CSiO4 in I-4 by PBE+U => calculated lowest direct bandgap 7.515 eV
ordered AlAs$_{0.4}$Sb$_{0.6}$ in I-4m2, biaxially strained by +1.5% in the (001) plane by mBJ => calculated lowest direct bandgap 1.414 eV
ScHO$_{2}$ in Cmc2$_{1}$ by LDA => calculated lowest direct bandgap 4.332 eV
InGaPAs in R3m, biaxially strained by -1% in the (0001) plane by HSE06@PBE => calculated lowest direct bandgap 0.840 eV
ordered GaTe$_{0.5}$Se$_{0.5}$ in P3m1, at a pressure of 2 GPa by LDA => calculated lowest direct bandgap 0.271 eV [expt.: GaTe0.5Se0.5 (alloy, monoclinic, C2/m): band gap 1.8 eV (nanostructure, photoluminescence)]
TiPtS$_{4}$ in P2/m by HSEsol => calculated lowest direct bandgap 1.125 eV
4H-SnS2 in P63mc by PBE0 => calculated lowest direct bandgap 2.950 eV [expt.: SnS2 (CdI2 type, P-3m1): smallest direct gap 2.88 eV (single crystal, forbidden direct transitions, optical absorption)]
hexagonal barium bromide in P-62m by r²SCAN+D3(BJ) => calculated lowest direct bandgap 4.321 eV
SrCaO2 in P4/mmm by HSE06 => calculated lowest direct bandgap 5.084 eV
TaNbO$_{5}$ in P2$_{1}$/m, at a pressure of 16 GPa by PBEsol => calculated lowest direct bandgap 2.708 eV
ordered W$_{0.5}$Mo$_{0.5}$S$_{2}$, freestanding sheet, both in-plane lattice constants changed by -0.5% by PBEsol => calculated lowest direct bandgap 1.753 eV
CdTeMoO6 in P-421m, +2.4% biaxial strain in the (001) plane, other dimensions held by HSE06@PBE => calculated lowest direct bandgap 4.738 eV [expt.: unstrained CdTeMoO6 (tetragonal, P-421m): band gap 3.59 eV]
SrAl2HfO6 in R32, on the lattice of BaAl2HfO6 by HSE06 => calculated lowest direct bandgap 5.091 eV
Mg2Hg3STe4 in Cm, on the lattice of Mg2Cd3STe4 by HSE06@PBE => calculated lowest direct bandgap 0.933 eV
4H-silicon carbide by PBE => calculated lowest direct bandgap 3.339 eV [expt.: SiC (cubic, F-43m): smallest direct gap 6.0 eV (300 K)]
ordered Si$_{0.5}$Ge$_{0.5}$C in P-6m2, -2.25% (10-10) biaxial strain, out-of-plane dimension fixed by HSE06 => calculated lowest direct bandgap 2.200 eV
ordered Zn$_{0.5}$Hg$_{0.5}$Te in P-4m2, biaxially strained by +1.5% in the (001) plane by LDA => calculated lowest direct bandgap 0.191 eV
Cd$_{4}$HgSe$_{2}$Te$_{3}$ in Imm2, +1% (100) biaxial strain, out-of-plane dimension fixed by PBEsol (remark: doubtful: the gap is so narrow that the bands may be crossed or inverted) => calculated lowest direct bandgap 0.024 eV
tetragonal zirconium dioxide, uniaxial strain ε = +0.5% along [001] by GW (G0W0 from LDA) => calculated lowest direct bandgap 5.868 eV [expt.: ZrO2 (tetragonal, P42/nmc): smallest direct gap 5.87 eV (film, nanostructure, 5 nm layers in Al2O3 nanolaminate, Al2O3 absorption subtracted, optical transmission and reflection)]
KLaC$_{2}$O$_{6}$ in Cm, +3% (001) biaxial strain, out-of-plane dimension fixed by PBEsol => calculated lowest direct bandgap 4.062 eV
WMoSe$_{2}$Te$_{2}$ in P3m1, -2.4% [1-100] uniaxial strain, lateral dimensions fixed by GLLB-SC => calculated lowest direct bandgap 1.474 eV
TiSiC2 in P63mc by r²SCAN => calculated lowest direct bandgap 1.486 eV
zinc blende gallium(III) nitride, biaxially strained by +1% in the (001) plane by r²SCAN => calculated lowest direct bandgap 2.045 eV [expt.: unstrained GaN (zincblende, F-43m): band gap 3.24 eV (300 K, direct)]
LiCaBr$_{3}$ in Pm-3m by GW (G0W0 from LDA) => calculated lowest direct bandgap 5.318 eV